Calculated properties

PBE predicts that Ni2ZrAs (Fm-3m) has an atomic volume of 14.5 Å³ per atom. Experimentally, UMoO6 (P21/c) has a volume of 16.21 Å³/atom (diffraction). r2SCAN+rVV10 gives uranyl molybdate (P-1) an atomic volume of 14.6 Å³ per atom. r2SCAN+rVV10 gives SnTi2PbO6 (C2/m) an atomic volume of 14.2 Å³ per atom. r2SCAN predicts that Al3FeZr4 (P1) has an atomic volume of 19.2 Å³ per atom. r2SCAN predicts that RuSb2Te (P-1) has an atomic volume of 25.4 Å³ per atom. PBE predicts that L12 NbRu3 (Pm-3m) has an atomic volume of 14.8 Å³ per atom. r2SCAN predicts that Al4CoTc (F222) has an atomic volume of 13.4 Å³ per atom. Experiment gives ZnBaCl4 (Pbcn) a volume of 28.37 Å³/atom (diffraction). r2SCAN+rVV10 gives ZnBaCl4 (Pbcn) an atomic volume of 27.9 Å³ per atom.